Computed values

Q: What does MACE-MPA-0 (machine-learned potential) give for TaNb5N6 (space group P3m1)?
A: The elastic modulus C44 is 41.29 GPa, the ν_VRH is 0.410, the aggregate compressional wave velocity VP is 5.971 km/s, the speed of sound (shear waves, polycrystal) is 2.335 km/s and the Debye temperature derived from elastic moduli is 336.0 K.

Q: What does DFT-r2SCAN give for Hf3Ti5N8 (space group P2/m) (+1% biaxial strain in the (001) plane)?
A: The longest Ti–neighbour distance in the first coordination sphere is 2.228 Å and the εzz (z normal to the (001) plane) is -0.703 %.

Q: What does LAK give for Sn6SiC3 (space group R3m) (remark: doubtful: it includes the strain energy of another functional's geometry)?
A: The enthalpy of formation is 0.57 eV/atom.

Q: What does GW (G0W0 from PBE) give for zinc-blende GaP (space group F-43m) (at 4 GPa)?
A: The theoretical E_gap is 2.16 eV.
When GaP (F-43m) is measured, the band gap is 2.25 eV (p-type).

Q: What does rev-vdW-DF2 give for SnPtSe4 (space group P2/c) (-0.8% uniaxial strain along [010])?
A: The average volume per atom is 24.2 Å3/atom.

Task: estimate the DFT-r2SCAN result for SrZn2Sb2 (space group P-3m1).
Answer: average volume per atom 27.3 Å3/atom
When SrZn2Sb2 (P-3m1) is measured, the volume is 27.06 Å³/atom (diffraction).

Task: estimate the DFT-PBE result for YMn4Ni5In2 (space group P4/mbm).
Answer: average volume per atom 14.9 Å3/atom

Q: What does MACE-MPA-0 (machine-learned potential) give for Sc3Co2Ge3 (space group Cmcm) (+2% biaxial strain in the (001) plane, other dimensions held)?
A: The strain-induced change in total energy is 9.743 meV/atom and the avg. in-plane stress (+ = tension) is 4.506 GPa.

Q: What does PBE+D3(BJ) give for Mo3WSe8 (space group Imm2) ((010) in-plane biaxial strain of +2.4%)?
A: The directionally averaged hole effective mass (harmonic mean) is 0.779 mₑ, the strain-induced change in total energy is 14.76 meV/atom and the avg. in-plane stress (+ = tension) is 4.921 GPa.

Task: estimate the PET-OMat-S+D3(BJ) (machine-learned potential) result for Y2ScInN4 (space group Cmme).
Answer: bulk modulus K 166 GPa

Task: estimate the DFT-PBEsol result for HfZrTi2Si4 (space group Pm) (+1.5% uniaxial strain along [010]).
Answer: longest Si–neighbour distance in the first coordination sphere 2.837 Å and mean strain normal to the load axis -0.422 %

Q: What does DFT-PBEsol give for GaSbSTe2 (space group Pm)?
A: The D_calc is 5.634 g cm⁻³, the mean nearest-neighbour distance is 2.575 Å, the unit-cell parameter a is 6.926 Å, the lattice parameter b is 4.098 Å, the c-axis lattice parameter is 10.31 Å and the β (conventional cell) is 105.3 degrees.

Task: estimate the DFT-PBE result for Sn (space group Imma) ((001) in-plane biaxial strain of -1.5%).
Answer: mean density of states in a window of roughly ±0.2 eV centred on EF 0.476 states/eV per atom, mean Fermi speed 12.46 10⁵ m/s and avg. in-plane stress (+ = tension) -1.722 GPa

Q: What does CHGNet 0.3.0 (machine-learned potential) give for Ga3AlO6 (space group Cm) (uniaxial strain ∥ [001]: +1.5%)?
A: The average volume per atom is 10.7 Å3/atom.

Task: estimate the HSE06@PBE result for zinc blende ZnS (space group F-43m).
Answer: theoretical E_gap 3.13 eV
When it is measured, the band gap is 3.6 eV (sphalerite).

Q: What does DFT-PBE give for ZnO (space group P6422)?
A: The D_calc is 6.081 g cm⁻³, the mean nearest-neighbour distance is 2.035 Å, the unit-cell parameter a is 3.175 Å, the c-axis lattice parameter is 7.637 Å and the mean bond length between the O site and its 4 nearest neighbours is 2.035 Å.
In the lab, ZnO (zincite, P63mc) shows a density of 5.6 g/cm³.